DFT results

| compound | symmetry | case | functional | remark | result | lab value |
|---|---|---|---|---|---|---|
| ZnSnS2 | R3m | sheet, 4 layers | PBE0@PBE | - | theoretical energy gap 2.14 eV | - |
| Al4P3N | P-43m, No. 215 | - | GGA-PBE | doubtful | CBM effective mass 0.22 m_e | - |
| NaBaBi | P-62m, No. 189 | - | GGA-PBEsol | - | atomic volume 35.8 Å3/atom | volume 36.16 Å³/atom (diffraction) |
| ZrMoS4 | P-6m2 | Nb substituting for Mo, 11.1% Nb | PBE+D3(BJ) | - | lattice parameter a 3.347 Å; c 11.97 Å; ⟨d_NN⟩ (dopant site, 6-fold coordination) 2.487 Å; relative change in volume per atom 0.476 % | - |
| NbSbF(11-20) | R3m, No. 160 | 6.1 Å thick layer | GGA-PBE | - | vacuum work function 4.49 eV | - |
| PbSnSeTe(11-20) | R3m, No. 160 | 4.4 Å thick layer | r²SCAN | - | E_vac − E_VBM 4.77 eV | - |
| Cu2NiSn(100) | Pmn2_1, No. 31 | 8.5 Å thick layer | GGA-PBE | - | DOS within ~0.2 eV of E_F 0.482 states/eV per atom | - |
| NaBi | P4/mmm | (110) surface, 12.2 Å film | GGA-PBEsol | - | DOS within ~0.2 eV of E_F 0.604 states/eV per atom | - |
| TaMoS4 | P-6m2, No. 187 | Re_Ta center, 1 out of 4 | PBE+D3(BJ) | - | DOS within ~0.4 eV of E_F 0.177 states/eV per atom | - |
| wurtzite gallium arsenide(10-10) | - | 13.9 Å thick layer | GGA-PBE | doubtful: it includes the strain energy of another functional's geometry | E_surf 0.48 J/m² | GaAs (zinc-blende, F-43m): surface energy 0.86 J/m² ((110) face) |
| Ni3Zn2Ga | P4/mmm | (110) surface, 7.9 Å film | DFT-LDA | doubtful | DOS within ~0.2 eV of E_F 0.639 states/eV per atom | - |
| ordered Si0.25Ge0.75(010) | Imm2, No. 44 | H-passivated thin film, t = 13.1 Å | HSE | - | E_vac − E_CBM 3.60 eV | - |